Relaxed structures from a DFT study of anatase TiO2 (I41/amd) with H on 0.781% of the O sites (4.6×10²⁰ cm⁻³); periodic array of neutral dopants, at the undoped r2SCAN lattice

They can include metastable forms, forms that only their symmetry keeps from distorting, and reference structures, such as a clean host or a free molecule. Many lattices were held, and may come from another functional.

A doped cell (1 H, 127 O and 64 Ti atoms), relaxed in r2SCAN on the undoped crystal's lattice:
192
Lattice="-7.5551 -7.5551 9.58 -7.5551 7.5551 -9.58 7.5551 -7.5551 -9.58" pbc="T T T"
O -0.007 -0.933 -15.981
Ti -1.886 -0.953 -15.56
O 1.873 -2.833 -15.162
O -1.899 0.939 -15.165
O -1.88 -2.833 -15.149
O -1.888 -0.945 -13.578
Ti -1.889 -2.833 -13.16
Ti 1.881 -2.833 -13.177
Ti -1.892 0.943 -13.172
O -3.778 -2.833 -12.759
O 0 -2.833 -12.761
O -3.778 0.944 -12.765
O -5.669 -2.833 -11.176
O -1.886 -2.833 -11.177
O 1.892 -2.833 -11.185
O -5.668 0.944 -11.185
O -1.888 0.944 -11.185
O -5.662 4.722 -11.193
Ti -3.778 -2.833 -10.771
Ti 0.001 -2.833 -10.772
Ti -3.778 0.945 -10.775
O -3.778 -4.722 -10.37
O 0.007 -4.725 -10.369
O 3.778 -4.736 -10.374
O -3.778 -0.944 -10.37
O 0.007 -0.941 -10.369
O -3.778 2.834 -10.37
O -7.579 -6.618 -8.786
O -3.778 -6.612 -8.789
O 0.024 -6.618 -8.786
O 3.778 -6.61 -8.775
O -7.555 -2.833 -8.787
O -3.778 -2.833 -8.786
O 0 -2.833 -8.787
O -3.778 0.946 -8.789
O -7.579 0.951 -8.786
O -7.527 4.722 -8.797
Ti 3.778 -8.415 -8.366
Ti -7.557 -4.724 -8.384
Ti -3.778 -4.723 -8.385
Ti 0.002 -4.724 -8.384
Ti 3.778 -4.693 -8.37
Ti -7.557 -0.943 -8.384
Ti -3.778 -0.943 -8.385
Ti 0.002 -0.943 -8.384
Ti -7.554 2.838 -8.385
Ti -3.778 2.832 -8.383
Ti -7.554 6.606 -8.385
O 1.906 -8.58 -7.987
O 5.65 -8.58 -7.987
O -5.668 -8.495 -7.974
O -1.888 -8.495 -7.974
O -5.669 -4.729 -7.979
O -1.886 -4.729 -7.979
O 1.893 -4.718 -7.978
O -5.669 -0.937 -7.979
O -1.886 -0.937 -7.979
O -5.668 2.829 -7.974
O -3.778 -8.506 -6.393
O 0.007 -8.488 -6.402
O 3.778 -8.512 -6.392
O -7.556 -4.727 -6.396
O -3.778 -4.717 -6.397
O 0.001 -4.727 -6.396
O 3.778 -4.716 -6.398
O -7.556 -0.939 -6.396
O -3.778 -0.949 -6.397
O 0.001 -0.939 -6.396
O -7.562 2.822 -6.402
O -3.778 2.84 -6.393
Ti -5.666 -8.499 -5.99
Ti -1.889 -8.499 -5.99
Ti 1.886 -8.508 -5.98
Ti -9.439 -4.726 -5.986
Ti -5.665 -4.724 -5.994
Ti -1.89 -4.724 -5.994
Ti 1.884 -4.726 -5.986
Ti -9.439 -0.94 -5.986
Ti -5.665 -0.942 -5.994
Ti -1.89 -0.942 -5.994
Ti -9.441 2.842 -5.98
Ti -5.666 2.832 -5.99
O -1.873 -10.388 -5.582
O 1.88 -10.388 -5.569
O -5.663 -6.611 -5.579
O -1.892 -6.611 -5.579
O 1.899 -6.616 -5.585
O -9.444 -2.833 -5.584
O -5.675 -2.833 -5.584
O -1.88 -2.833 -5.584
O 1.889 -2.833 -5.584
O -9.454 0.95 -5.585
O -5.663 0.944 -5.579
O -1.892 0.944 -5.579
O -5.662 -8.498 -3.999
O -1.893 -8.498 -3.999
O 1.888 -8.501 -3.998
O -9.442 -4.725 -4.003
O -5.666 -4.72 -4.002
O -1.889 -4.72 -4.002
O 1.886 -4.725 -4.003
O -9.442 -0.942 -4.003
O -5.666 -0.946 -4.002
O -1.889 -0.946 -4.002
O -9.443 2.834 -3.998
O -5.662 2.831 -3.999
Ti -1.881 -10.388 -3.597
Ti 1.889 -10.388 -3.58
Ti -5.674 -6.609 -3.595
Ti -1.881 -6.609 -3.595
Ti 1.892 -6.612 -3.592
Ti -9.455 -2.833 -3.604
Ti -5.702 -2.833 -3.607
Ti -1.853 -2.833 -3.607
Ti 1.9 -2.833 -3.604
Ti -9.447 0.946 -3.592
Ti -5.674 0.943 -3.595
Ti -1.881 0.943 -3.595
O -3.778 -10.388 -3.19
O 0 -10.388 -3.181
O -7.552 -6.614 -3.184
O -3.778 -6.601 -3.172
O -0.003 -6.614 -3.184
O -11.333 -2.833 -3.193
O -7.562 -2.833 -3.194
O -3.778 -2.833 -3.188
O 0.007 -2.833 -3.194
O -11.333 0.945 -3.185
O -7.552 0.948 -3.184
O -3.778 0.935 -3.172
O -1.892 -10.388 -1.605
O -5.66 -6.581 -1.598
O -1.895 -6.581 -1.598
O -9.448 -2.833 -1.613
O -5.673 -2.833 -1.607
O -1.882 -2.833 -1.607
O -13.223 0.944 -1.605
O -9.443 0.944 -1.605
O -5.66 0.915 -1.598
O -1.895 0.915 -1.598
Ti -3.778 -2.833 -1.289
Ti -3.778 -10.388 -1.224
Ti -0.001 -10.388 -1.192
Ti -7.556 -6.607 -1.195
Ti -3.778 -6.616 -1.212
Ti 0.001 -6.607 -1.195
Ti -11.333 -2.833 -1.193
Ti -7.568 -2.833 -1.198
Ti 0.013 -2.833 -1.198
Ti -11.333 0.944 -1.195
Ti -7.556 0.941 -1.195
Ti -3.778 0.95 -1.212
O -0.007 -12.281 -0.789
O -3.778 -8.486 -0.794
O -0.007 -8.496 -0.789
O -7.562 -4.72 -0.792
O 0.007 -4.72 -0.792
O -11.333 -0.945 -0.79
O -7.562 -0.947 -0.792
O 0.007 -0.947 -0.792
O -3.778 -4.66 -0.722
O -3.778 -1.006 -0.722
O -3.778 -10.388 0.78
O -7.531 -6.604 0.794
O -3.778 -6.612 0.805
O -11.333 -2.833 0.79
O -7.583 -2.833 0.783
H -3.778 -2.833 0.801
Ti -3.778 -8.529 1.21
Ti -3.778 -4.806 1.214
Ti -7.556 -4.717 1.195
Ti -11.333 -0.944 1.197
Ti -7.556 -0.949 1.195
O -1.893 -12.273 1.602
O -5.662 -8.503 1.602
O -1.893 -8.503 1.602
O -9.443 -4.726 1.605
O -5.65 -4.642 1.593
O -1.906 -4.642 1.593
O -3.778 -8.505 3.182
O -7.548 -4.734 3.178
O -3.778 -4.709 3.188
Ti -5.671 -8.495 3.594
Ti -9.444 -4.723 3.59
Ti -5.669 -4.713 3.6
O -5.656 -6.605 3.995
O -5.669 -8.497 5.577
O -9.448 -4.724 5.581
O -5.667 -4.721 5.582
Ti -5.664 -6.609 5.988
O -7.558 -6.607 6.396
Ti -7.554 -6.614 8.385
